PtMg2 [P-3m1, trigonal]
functional: PBE
atomic volume: 17.2 Å^3/atom

V2PO4N [Cc, monoclinic]
functional: r²SCAN+rVV10
atomic volume: 10.9 Å^3/atom

MoK3SbF5 [P-1, triclinic]
functional: r²SCAN+U
atomic volume: 21.4 Å^3/atom

Ra2PI [R-3m, rhombohedral]
functional: r²SCAN+rVV10
atomic volume: 43.5 Å^3/atom

MoV2Fe2O11 [P3, trigonal]
functional: r²SCAN+U
atomic volume: 18.8 Å^3/atom

Ru2NaO4 [P-1, triclinic]
functional: r²SCAN+rVV10
atomic volume: 11.9 Å^3/atom

SrThAs2 [R-3m]
functional: r²SCAN+rVV10
atomic volume: 29.3 Å^3/atom

TiCrNaO4 [P2/c, monoclinic]
functional: r²SCAN
atomic volume: 11.9 Å^3/atom

TiHfLa2O6 [P2_1/c, monoclinic]
functional: r²SCAN
atomic volume: 13.4 Å^3/atom

CsCrF4 [P4/mmm]
functional: r²SCAN+U
atomic volume: 16.5 Å^3/atom
measured: CsCrF4 (P-62m): volume 17.28 Å³/atom (293 K, diffraction)

WCo2Cl7 [Pmc2_1, orthorhombic]
functional: r²SCAN+U
atomic volume: 30.1 Å^3/atom

W2CeB6 [Immm, orthorhombic]
functional: r²SCAN
atomic volume: 10.5 Å^3/atom

ZrSr2GeO6 [I4/m, tetragonal]
functional: r²SCAN
atomic volume: 12.4 Å^3/atom

TcO3 [P6/mmm]
functional: r²SCAN
atomic volume: 14.3 Å^3/atom

Sn2Hf5S12 [C2/m, monoclinic]
functional: r²SCAN+rVV10
atomic volume: 23.5 Å^3/atom

FeCo3Pt [Cm]
functional: r²SCAN
atomic volume: 12.1 Å^3/atom

MgDy2Ge2 [P4/mbm, tetragonal]
functional: r²SCAN
atomic volume: 22.1 Å^3/atom

UZrN2 [R-3m]
functional: r²SCAN
atomic volume: 13.3 Å^3/atom

LiAlC2N4 [Pnnm, orthorhombic]
functional: PBEsol
atomic volume: 9.8 Å^3/atom

Hg3Tl10Cl16 [I4/m, tetragonal]
functional: r²SCAN+rVV10
atomic volume: 28.2 Å^3/atom
measured: volume 29.49 Å³/atom (diffraction)

V4MnRu4Sn [R-3m]
functional: r²SCAN
atomic volume: 14.0 Å^3/atom

double half-Heusler Ti2FeNiSb2 [I-42d]
functional: r²SCAN
atomic volume: 16.9 Å^3/atom

stannite copper cadmium tin selenide
functional: r²SCAN+rVV10
atomic volume: 24.2 Å^3/atom
measured: volume 24.26 Å³/atom (diffraction)

WICl2 [Cmcm, orthorhombic]
functional: r²SCAN+U+rVV10
atomic volume: 31.1 Å^3/atom